Calculated properties

HSE06 hybrid DFT run on Cl1 Hg1 Tl1(100) surface (P4/nmm), film 10.9 angstroms in thickness finished: calculated band-gap energy = 1.36 eV
HSE06 hybrid DFT run on La8Sb3As2S3 (C2/m) finished: calculated band-gap energy = 0.00 eV
HSE06 hybrid DFT run on Au1 Pt2 Sn4, thin film exposing the (0001) face, roughly 9 angstroms thick, using the ordered phase's crystallographic axes, outermost tin atoms replaced by aluminum finished: calculated band-gap energy = 0.00 eV
r2SCAN meta-GGA run on Ag1 Cu7, thin film exposing the (100) face, thickness ~7 Å, Ti replacing the outermost Ag atoms finished: calculated band-gap energy = 0.00 eV
HSE06 hybrid DFT run on ordered In₀.₇₅Ga₀.₂₅P (I4̄2m) finished: calculated band-gap energy = 1.61 eV; vs observed: In0.75Ga0.25P (P63mc): band gap = 1.6 eV (nanostructure, 10 K, photoluminescence assigned to band-to-band emission)
HSE06 hybrid DFT run on Ag1 Au1 Cs1 Rb1 S1 Se1 (P1) (remark: doubtful: the cells may differ in a second way, such as a distortion that only some of them made, so their differences needn't come from the stated change) finished: calculated band-gap energy = 2.67 eV
DFT (PBEsol) run on Al2 Ga3 N2 P3 (I4̄m2) finished: calculated band-gap energy = 0.00 eV
HSE06 hybrid DFT run on As2 Ga1 In5 P4 (Cm) finished: calculated band-gap energy = 1.13 eV
HSE06 hybrid DFT run on YScIr (Pnma), (010) surface, 12.7 Å film finished: calculated band-gap energy = 0.00 eV
OFR2 run on Ba3 O9 Sr1 Ta2 (P3̄m1) finished: calculated band-gap energy = 3.53 eV
HSE06 hybrid DFT run on Ir3Ni (P4/mmm), (110) surface, 7.6 Å film finished: calculated band-gap energy = 0.00 eV
HSE12s+SOC run on N5 Nb1 Y4 (I4) finished: calculated band-gap energy = 0.00 eV
DFT-LDA run on S2 Se2 Sn3 Ta1 Te4 (Pm) finished: calculated band-gap energy = 0.00 eV
HSE12s run on barium pyrovanadate(110) surface (C2/m), film 6.2 angstroms in thickness finished: calculated band-gap energy = 5.19 eV; vs observed: bulk Ba2V2O7 (P-1): band gap = 3.09 eV (powder, UV-visible absorption edge)
HSE06 hybrid DFT run on ordered Al₀.₂₅Sc₀.₅Ga₀.₂₅N (P2/m) finished: calculated band-gap energy = 2.26 eV
DFT (PBEsol) run on Co9 Nb1 Ta2(0001) surface (R3̄m), film 6.2 angstroms in thickness finished: calculated band-gap energy = 0.00 eV
r2SCAN meta-GGA run on ordered Hf₀.₅Ti₀.₅S₀.₅Se₁.₅ (Pm), two-dimensional structure, thickness of 3 layers (remark: doubtful: the gap is so narrow that the bands may be crossed or inverted) finished: calculated band-gap energy = 0.13 eV
rMS-RPBEl run on ordered CdSe₀.₆Te₀.₄ (I4̄m2) finished: calculated band-gap energy = 0.73 eV; vs observed: CdSe0.6Te0.4 (hexagonal, P63mc): band gap = 1.55 eV (film, optical absorption)
HSE06+D3(BJ) run on diindium pentatelluride(II), two-dimensional structure, thickness of 2 layers finished: calculated band-gap energy = 1.49 eV
HLE16 run on Br6 Li2 Ru1 (R3̄) finished: calculated band-gap energy = 0.00 eV
HSE06 hybrid DFT run on Pd2 Si2 Sr1, thin film exposing the (100) face, thickness ~8 Å, Pt replacing the outermost Pd atoms finished: calculated band-gap energy = 0.00 eV
DFT-LDA run on Y3Sc2 (C2/c), (001) surface, 8.3 Å film finished: calculated band-gap energy = 0.00 eV
HSE06 hybrid DFT run on SrLaIr2Ge4 (Amm2), (010) surface, 8.8 Å film finished: calculated band-gap energy = 0.00 eV
HSE06 hybrid DFT run on Ti2NbSi6 (C222), (001) surface, 6.6 Å film finished: calculated band-gap energy = 0.00 eV